When ordered Mg0.125Cd0.5Zn0.375Te [P3m1] is calculated with HSE, the theoretical smallest direct gap is 1.613 eV.
When Nb4B2TiSe [P-6m2] is calculated with GGA-PBEsol, the energy of formation is -0.48 eV/atom.
We ran PET-OMat-S+D3(BJ) (machine-learned potential) on C4H6O2 [P2_1/c] (at 6 GPa) and found that its volume is 6.8 Å³/atom. As measured, C4H6O2 (P21/c) at ambient pressure has a volume of 8.96 Å³/atom (180 K, diffraction).
We ran SCAN on Fe2AlB2 [Cmmm] and found that its density of states within about 0.2 eV of the Fermi level is 0.151 states/eV per atom, its spin polarisation near the Fermi level is 54.20 % and its largest spin moment on one atom is 1.596 μB. In the lab, it shows an ordered moment of 1.3 μB (for Fe, at 8 K, by neutron diffraction, on a powder).
When CH6BF4N3 [R3m] is calculated with HSE06+D3 (remark: doubtful: the pseudopotential, basis or grid may have caused an error), the lattice constant a is 7.372 Å, the lattice constant c is 8.559 Å and the density is 1.816 g/cm³. Measurements on it find a = 7.452, c = 9.105 Å (diffraction).
We ran vdW-DF-C09 on ordered Ba0.5Ca0.5MoO4 [I-4] and found that its mean electron mass is 2.21 m_e.
When Co6CAs2 [P-31m] (at 10 GPa) is calculated with r²SCAN, the density of states within about 0.2 eV of the Fermi level is 0.664 states/eV per atom, the spin polarisation near the Fermi level is -35.63 % and the largest spin moment on one atom is 1.108 μB.
We ran SCAN on TiRuAl [Amm2] and found that its density of states within about 0.4 eV of the Fermi level is 0.893 states/eV per atom.
We ran vdW-DF3-opt1 on La6Pt2Au [P-31m] and found that its volume is 33.8 Å³/atom.
When ordered GaAsSe1.5Te1.5 [P2/m] is calculated with DFT-LDA, the volume is 23.8 Å³/atom.
When SiO2 [P6222] (+1.6% uniaxial strain along [0001]) is calculated with optB88-vdW, the volume is 13.8 Å³/atom. Experiment gives unstrained SiO2 (P6222) a volume of 13.23 Å³/atom (diffraction).
When Rb2K2Cd2SnSi [Amm2] is calculated with r²SCAN, the volume is 37.5 Å³/atom.
We ran r²SCAN on La2Rh4FeAs3 [P-4m2] and found that its density of states within about 0.2 eV of the Fermi level is 0.546 states/eV per atom, its spin polarisation near the Fermi level is -27.06 %, its shear modulus (Hill average) is 57.41 GPa, its Young's modulus (Hill average) is 152.1 GPa, its elastic constant C11 is 216.0 GPa and its elastic constant C12 is 89.62 GPa.
When Ba2Ir3O8 [C2/m] (+2.4% biaxial strain in the (001) plane) is calculated with MACE-MPA-0 (machine-learned potential), the energy relative to the unstrained cell is 4.602 meV/atom and the mean in-plane stress, positive in tension is 1.929 GPa.
We ran HSE on Nb3W2 [I4/mmm] and found that its theoretical band gap is 0.00 eV.
When SnSbSe [Pnna] (on the lattice of SnAsSe) is calculated with r²SCAN+rVV10, the mean electron mass is 0.25 m_e.
We ran BEEF-vdW on Sc4TiMnCo6 [P-3m1] and found that its net moment is 0.25 μB/atom.
When Nb3Au4 [I4/mmm] is calculated with SG4, the density of states within about 0.2 eV of the Fermi level is 0.748 states/eV per atom.
When Co4Ni3Pt [P2/m] is calculated with SevenNet-l3i5 (machine-learned potential), the lowest optical phonon at the zone centre (negative if imaginary) is 55.57 cm⁻¹.
We ran rMS-RPBEl on Rh5Co [P4/mmm] (remark: doubtful: it includes the strain energy of another functional's geometry) and found that its energy of formation is 0.03 eV/atom.
When Sn3GeO8 [Pmmm] is calculated with GGA-PBEsol, the volume is 11.5 Å³/atom.
When Ga5H9 [I4mm] is calculated with rev-vdW-DF2 (remark: doubtful), the volume is 16.4 Å³/atom.
We ran LAK on Ga4N3P [Cm] and found that its onset of strong absorption (10 per μm) is 3.557 eV, its reflectance at 589 nm is 20.19 %, its refractive index at 589 nm is 2.625, its extinction coefficient at 589 nm is 0.121, its refractive index at 193 nm is 2.760 and its extinction coefficient at 193 nm is 1.566.
We ran r²SCAN on Pt9AlSn2 [P4/mmm] and found that its energy of formation is -0.51 eV/atom.